First-principles data

* MoO3 (C2221): r2SCAN+D4 volume 16.5 Å³/atom [measured: MoO3 (Pnma): volume = 12.69 Å³/atom (diffraction)]
* CdMoTeO6 (P-421m): r2SCAN+D4 volume 14.0 Å³/atom [measured: volume = 14.05 Å³/atom (diffraction)]
* LiCl (P63/mmc): r²SCAN volume 16.7 Å³/atom [measured: LiCl (Fm-3m): volume = 17.00 Å³/atom (diffraction)]
* PtI2 (C2/m): r2SCAN+D4 volume 34.8 Å³/atom
* Zr2TcH2 (I4/mmm): r²SCAN volume 12.8 Å³/atom
* Cs2SiSb2 (Ibam): r2SCAN+rVV10 volume 42.1 Å³/atom
* Y2MgZnSn2 (Immm): r²SCAN volume 24.3 Å³/atom
* Cu3Au-type PdAu3: r²SCAN volume 16.8 Å³/atom
* BaZrTe3 (Pnma): r²SCAN volume 35.1 Å³/atom
* rock-salt ZrO: r²SCAN volume 12.0 Å³/atom [measured: volume = 12.33 Å³/atom (diffraction)]
* Li3TiS3I (Pm): r2SCAN+rVV10 volume 19.2 Å³/atom
* Mg3CAs (Pm-3m): r²SCAN volume 16.2 Å³/atom
* Ba2PbCeO6 (R-3): r2SCAN+rVV10 volume 16.3 Å³/atom
* SnSiF6 (P3): r²SCAN volume 13.5 Å³/atom
* Cs3Cu4Se4 (Pm): r2SCAN+rVV10 volume 28.5 Å³/atom
* CaY2Te2Br4 (C2/m): r2SCAN+rVV10 volume 34.3 Å³/atom
* KBiF6 (Fm-3m): r²SCAN volume 24.8 Å³/atom [measured: KBiF6 (P-4c2): volume = 17.33 Å³/atom (diffraction)]
* Y4Rh9Ge5 (R-3m): r²SCAN volume 17.0 Å³/atom
* Sr2MgWO6 (I4/m): HSE06 volume 12.3 Å³/atom
* Bi2Pd2O7 (Fd-3m): r²SCAN volume 12.7 Å³/atom
* SrGa2SbH2 (P1), non-spin-polarized: r²SCAN volume 20.9 Å³/atom
* Mg3In (P63/mmc): r²SCAN volume 22.2 Å³/atom
* MgNb2O4 (Pnnm): r²SCAN volume 11.2 Å³/atom
* LaNi3Rh2 (Cmmm): r²SCAN volume 15.2 Å³/atom
* 1T-Nb2CS2 (P-3m1): r2SCAN+rVV10 volume 16.1 Å³/atom [measured: volume = 15.82 Å³/atom (diffraction)]
* RbF (P63/mmc): r²SCAN volume 22.1 Å³/atom [measured: RbF (Fm-3m): volume = 22.43 Å³/atom (diffraction)]
* BaPbSn2O6 (R3): HSE06 volume 13.8 Å³/atom
* NbSeBr (R3m): r2SCAN+rVV10 volume 22.4 Å³/atom
* Li2BeSi (P63/mmc): r²SCAN volume 13.9 Å³/atom
* ThCr2Si2-type YIr2Si2: r2SCAN+rVV10 volume 16.3 Å³/atom [measured: YIr2Si2 (P4/nmm): volume = 16.12 Å³/atom (293 K, diffraction)]
* TlInAs2 (P-4m2): r2SCAN+rVV10 volume 29.1 Å³/atom
* Zr2Rh (I4/mmm): r2SCAN+rVV10 volume 19.1 Å³/atom